First-principles data

AlB2-type WB2 (P6/mmm); MACE-MPA-0 (machine-learned potential); volume: 8.8 Å³ per atom [experiment: volume = 8.03 Å³/atom (diffraction)]
vacancy-ordered double perovskite cesium hexachloromolybdate(IV); DFT (PBE); volume: 32.6 Å³ per atom [experiment: volume = 29.58 Å³/atom (293 K, diffraction)]
TlReS4 (I41/amd); DFT (PBE); volume: 31.5 Å³ per atom
orthorhombic Al3PAsSb (Imm2); PET-MAD-S 1.6+D3(BJ) (machine-learned potential); volume: 23.8 Å³ per atom